First-principles data

| Compound | Symmetry | Case | experimental value | Functional | Remark | Result |
|---|---|---|---|---|---|---|
| C8H6I4 | P-1 | P = 3 GPa | - | TASK | - | reciprocal of the direction-averaged inverse hole effective mass 0.858 m_0 |
| Pt6V2B | Fm-3m | - | - | DFT (LDA) | - | density of states within about 0.2 eV of the Fermi energy 1.018 states/eV per atom; DOS spin polarization near E_F 96.17 %; maximum local spin moment 2.268 μ_B |
| ZnAu | P21/m | - | ZnAu (Pm-3m): formation enthalpy -46.1 kJ/mol (298 K) | hybrid DFT (HSE06) | - | E_form -0.24 eV per atom |
| Ti2Al2WRu3 | P4mm | - | - | DFT (r2SCAN) | - | D_calc 9.222 g/cm3; average nearest-neighbor distance 2.599 Å; a-axis length 3.031 Å; c-axis length 12.48 Å; first-shell ⟨d⟩ at the Al site 2.762 Å |
| NbCuO3 | C2/m | uniaxially strained by +1.5% along [100] | unstrained NbCuO3 (C2/m): volume 13.54 Å³/atom (diffraction) | DFT (r2SCAN) | - | cell volume per atom 13.9 Å3/atom |
| NbTaI6Br2 | C2 | uniaxially strained by +0.75% along [010] | - | rVV10 | - | ΔE vs. the undeformed cell 0.371 meV per atom; stress along the uniaxial loading direction (positive for tension) 0.455 GPa |
| EuGe2-type barium disilicide | - | - | volume 25.20 Å³/atom (diffraction) | vdW-DF-C09 | - | cell volume per atom 25.1 Å3/atom |
| Zn4Cd2S2TeSe3 | Cm | uniaxially strained by +1% along [001] | - | hybrid DFT (HSE06) | - | calculated electronic band gap 1.72 eV |
| RhTlS2 | R3m | - | - | BEEF-vdW | - | E_form -0.45 eV per atom |
| molybdenum tetrabromide | C2/m | uniaxially strained by +0.8% along [001] | - | r²SCAN+rVV10 | - | longest Br–neighbour distance in the first coordination sphere 2.652 Å |
| V11Co | Immm | - | - | hybrid DFT (HSE06) | - | cell volume per atom 12.7 Å3/atom |
| ilmenite nickel titanate | R-3 | R-3 chemical order, 25% hetero-pairs | NiTiO3 (ilmenite, R-3): ordered moment 2.25 μB (for Ni) | DFT (r2SCAN) | - | maximum local spin moment 1.643 μ_B |
| SrMg2P2O8 | P-3 | - | - | DFT (r2SCAN) | - | Hill shear modulus 29.16 GPa; Young's modulus (Voigt–Reuss–Hill average) 78.27 GPa; second-order elastic constant C11 128.9 GPa; second-order elastic constant C12 62.80 GPa; second-order elastic constant C13 61.54 GPa |
| CuZnO2 | I41/amd | - | - | DFT-PBEsol | doubtful | E_form -0.91 eV per atom |
| SnCoMn2 | F-43m | P = 20 GPa | - | hybrid DFT (HSE06) | doubtful: the cells may be in different spin or electronic states, so their differences needn't come from the stated change | density of states within about 0.2 eV of the Fermi energy 0.306 states/eV per atom; DOS spin polarization near E_F 2.60 %; maximum local spin moment 3.878 μ_B |
| Zn3Mg2S5 | I-4m2 | - | - | hybrid DFT (HSE06) | - | cell volume per atom 21.0 Å3/atom |